Simulation summary

MnRh2V in #123, 1/1 superlattice / DFT (LDA) (remark: not the ground state) / density of states within about 0.4 eV of the Fermi energy: 1.328 states/eV per atom / spin polarization P close to the Fermi level: 6.44 % / highest spin magnetic moment among all atomic sites: 2.646 μ_B
Ag2AlGaS4 in #82, 1/1 superlattice / PET-OMAD-S+D3(BJ) (machine-learned potential) / Voigt–Reuss–Hill shear modulus: 14.11 GPa / VRH Young's modulus: 39.88 GPa / highest phonon frequency at q = 0 for the cell used in the calculation: 440.6 cm-1 / Poisson's ratio νH in the Hill approximation: 0.413 / longitudinal wave speed cL in a polycrystal: 4.588 km s⁻¹ / isotropic aggregate VS: 1.764 km s⁻¹
GeHf2 in #140 / PET-OMat-S (machine-learned potential) / volume: 19.4 Å³/atom
Ba2FeO6Ru in #225 / DFT (r2SCAN) / volume: 13.0 Å³/atom
TeTi3 in #63 / DFT (r2SCAN) / volume: 18.5 Å³/atom
BaCo3Pb2 in #191 / hybrid DFT (HSE06) (remark: doubtful: the cell isn't fully relaxed) / density of states within about 0.4 eV of the Fermi energy: 0.481 states/eV per atom / spin polarization P close to the Fermi level: -13.56 % / Voigt–Reuss–Hill shear modulus: 14.49 GPa / VRH Young's modulus: 39.99 GPa / elastic stiffness c11: 74.08 GPa / elastic stiffness c12: 55.41 GPa
2H-NbS2 in P63/mmc / DFT (LDA) / density of states within about 0.4 eV of the Fermi energy: 0.719 states/eV per atom
CoNiRh6 in #123, 1/1 superlattice / TM / total magnetic moment per atom: 0.63 μB per atom
BaCo2Fe2P4Sr in #21, 2/2 superlattice / hybrid DFT (HSE06) / volume: 16.7 Å³/atom
Al2CoPt3 in #8 / DFT-PBEsol / volume: 13.8 Å³/atom
Ir3PtNi2 in P3m1 / DFT-PBEsol / unit-cell edge length a: 2.688 Å / cell parameter along the c axis: 12.72 Å / mass density: 18.54 g/cc / avg. NN distance rNN: 2.566 Å / average nearest-neighbor distance around Ni (CN = 12): 2.597 Å
SSeTi2 in #187, 2/2 superlattice / DFT-PBEsol / volume: 15.4 Å³/atom
AsHfV2 in #63 / PET-MAD-S 1.6 (machine-learned potential) / θD from elastic constants: 344.7 K
O4SnV in #65, 1/1 superlattice / hybrid DFT (HSE06) / highest spin magnetic moment among all atomic sites: 0.881 μ_B
PtY3Zn2 in #123 / DFT-PBEsol / formation enthalpy: -0.65 eV atom⁻¹
Al2NbTi in #123, 1/1 superlattice / hybrid DFT (HSE06) / computed energy band gap: 0.00 eV
Co2GeSiZr in #65, 1/1 superlattice / DFT-PBEsol / volume: 13.7 Å³/atom
TiCu5 in Cmmm / DFT (r2SCAN) / volume: 12.3 Å³/atom
GeLa4PTe2 in #65 / DFT (r2SCAN) / volume: 31.9 Å³/atom
Ir6NbW in #164, 2/2 superlattice / DFT (r2SCAN) / volume: 14.7 Å³/atom
Cu3Au-type Pt3Sn / hybrid DFT (HSE06) / computed energy band gap: 0.00 eV
MnIr2Co in P4/mmm / DFT-PBEsol / longitudinal wave speed cL in a polycrystal: 5.786 km s⁻¹ / isotropic aggregate VS: 3.404 km s⁻¹ / θD from elastic constants: 484.9 K
CrRu3Zn2 in #123 / DFT-PBEsol / computed energy band gap: 0.00 eV
AgPt2 in #164 / BLYP / density of states within about 0.4 eV of the Fermi energy: 1.097 states/eV per atom
PdPtSi in #129, 1/1 superlattice / DFT (r2SCAN) / formation enthalpy: -0.71 eV atom⁻¹
AgLiMgY in #119, 3/3 superlattice / DFT-PBEsol / formation enthalpy: -0.10 eV atom⁻¹
RhV in #65 / DFT (r2SCAN) / volume: 13.4 Å³/atom; vs experimental value: RhV (P4/mmm): volume = 13.58 Å³/atom (diffraction)
As4GeHg2Sn in #82 / DFT (r2SCAN) / formation enthalpy: -0.02 eV atom⁻¹
MgCuAgSnTe4 in P222, 1 + 1 superlattice / PET-MAD-S 1.6 (machine-learned potential) / volume: 31.8 Å³/atom
chalcopyrite BCuSe2 / GW (G₀W₀@r2SCAN) / median of the optical transition energies: 5.495 eV
Cu5Mn2Ni5 in #25, 1/1 superlattice / DFT (r2SCAN) (remark: not the ground state) / density of states within about 0.4 eV of the Fermi energy: 0.664 states/eV per atom / spin polarization P close to the Fermi level: -43.94 % / highest spin magnetic moment among all atomic sites: 3.869 μ_B
ErIrSi3 in #107 / DFT-PBEsol / volume: 16.7 Å³/atom